First-principles data

CAM-B3LYP gives CaVZnF6 (P312, trigonal) (+3.6% biaxial strain in the (0001) plane, other dimensions held) (remark: without LO-TO splitting) a highest phonon wavenumber at q = 0 (without LO–TO splitting) of 408 1/cm. PET-MAD-S 1.6 (machine-learned potential) gives TiSnO4 (I41/amd) (on the lattice of HfSnO4) (remark: without LO-TO splitting) a highest phonon wavenumber at q = 0 (without LO–TO splitting) of 819 1/cm. DFT-PBEsol gives Cu2Ag2Zn (I4/mmm, tetragonal) (on the lattice of Pd2Ag2Zn) (remark: without LO-TO splitting) a highest phonon wavenumber at q = 0 (without LO–TO splitting) of 181 1/cm. DFT (r2SCAN) predicts that Ga2AsSb (Cm) (+3% uniaxial strain along [100]) (remark: without LO-TO splitting) has a highest phonon wavenumber at q = 0 (without LO–TO splitting) of 247 1/cm. DFT-PBEsol gives zinc-blende ZnSe (F-43m) (-1.5% uniaxial strain along [001]) (remark: without LO-TO splitting) a highest phonon wavenumber at q = 0 (without LO–TO splitting) of 211 1/cm. As measured, unstrained ZnSe (zincblende, F-43m) has a highest zone-centre phonon of 207 cm⁻¹ (Raman scattering). PET-OMat-S (machine-learned potential) predicts that LaYCo (Immm) (at 2 GPa) (remark: without LO-TO splitting) has a highest phonon wavenumber at q = 0 (without LO–TO splitting) of 182 1/cm. PET-MAD-S 1.6 (machine-learned potential) predicts that ordered Zn0.5Cd0.5Se0.25Te0.75 (Amm2, orthorhombic) (remark: without LO-TO splitting) has a highest phonon wavenumber at q = 0 (without LO–TO splitting) of 185 1/cm. DFT-PBEsol predicts that Zn4AsPN6 (Cm, monoclinic) (-1% biaxial strain in the (010) plane) (remark: without LO-TO splitting) has a highest phonon wavenumber at q = 0 (without LO–TO splitting) of 945 1/cm. DFT-PBEsol predicts that NbZrTa2Ge2 (I4mm, tetragonal) (remark: without LO-TO splitting) has a highest phonon wavenumber at q = 0 (without LO–TO splitting) of 259 1/cm. DFT (r2SCAN) predicts that Ca4Pt2FeNiN2 (I4/mmm) (-0.8% biaxial strain in the (001) plane) (remark: without LO-TO splitting) has a highest phonon wavenumber at q = 0 (without LO–TO splitting) of 799 1/cm. GFN1-xTB (tight binding) predicts that W3MoS3Se5 (P3m1) (remark: doubtful: it relaxed to a cell whose proportions differ from the given one's by over 8%; without LO-TO splitting) has a highest phonon wavenumber at q = 0 (without LO–TO splitting) of 418 1/cm. DFT (r2SCAN) predicts that yttrium disilicide (P6/mmm, hexagonal) (+1.6% uniaxial strain along [0001]) (remark: without LO-TO splitting) has a highest phonon wavenumber at q = 0 (without LO–TO splitting) of 411 1/cm. BEEF-vdW gives ordered In0.5Ga0.25Al0.25As (P-4m2, tetragonal) (on the lattice of In2GaAlSb4) (remark: without LO-TO splitting) a highest phonon wavenumber at q = 0 (without LO–TO splitting) of 270 1/cm. hybrid DFT (HSE06) predicts that Cs2ThBr5I (I4mm) (+0.8% uniaxial strain along [100]) (remark: without LO-TO splitting) has a highest phonon wavenumber at q = 0 (without LO–TO splitting) of 186 1/cm. hybrid DFT (HSE06) gives CaAgIn2 (R3m, rhombohedral) (remark: without LO-TO splitting) a highest phonon wavenumber at q = 0 (without LO–TO splitting) of 166 1/cm. DFT-PBEsol gives FrRb2Ag3P2 (R-3m, rhombohedral) (remark: without LO-TO splitting) a highest phonon wavenumber at q = 0 (without LO–TO splitting) of 311 1/cm. DFT-PBEsol predicts that BaPdAlSi2 (I-4m2) (remark: without LO-TO splitting) has a highest phonon wavenumber at q = 0 (without LO–TO splitting) of 348 1/cm. MACE-MPA-0 (machine-learned potential) predicts that Mn2FeNi (Pmm2, orthorhombic) (at 2 GPa) (remark: without LO-TO splitting) has a highest phonon wavenumber at q = 0 (without LO–TO splitting) of 254 1/cm. hybrid DFT (HSE06) gives MoPd2 (Immm, orthorhombic) (remark: without LO-TO splitting) a highest phonon wavenumber at q = 0 (without LO–TO splitting) of 218 1/cm. r2SCAN+D4 predicts that rock-salt zinc monoxide (-0.5% uniaxial strain along [111]) (remark: without LO-TO splitting) has a highest phonon wavenumber at q = 0 (without LO–TO splitting) of 250 1/cm. Measurements on unstrained ZnO (P63mc) find a highest zone-centre phonon of 551.7 cm⁻¹ (single crystal, 10 K, inelastic neutron scattering). DFT-PBEsol predicts that Pb3Sn3S2Se4 (P-3m1, trigonal) (remark: without LO-TO splitting) has a highest phonon wavenumber at q = 0 (without LO–TO splitting) of 225 1/cm. DFT-PBEsol predicts that InAl3N2As2 (P3m1) (at 20 GPa) (remark: without LO-TO splitting) has a highest phonon wavenumber at q = 0 (without LO–TO splitting) of 779 1/cm. MACE-MPA-0 (machine-learned potential) gives ZrCu2Al (P63/mmc) (remark: without LO-TO splitting) a highest phonon wavenumber at q = 0 (without LO–TO splitting) of 301 1/cm. DFT (r2SCAN) predicts that PbMgSnTe3 (Imm2) (remark: without LO-TO splitting) has a highest phonon wavenumber at q = 0 (without LO–TO splitting) of 179 1/cm.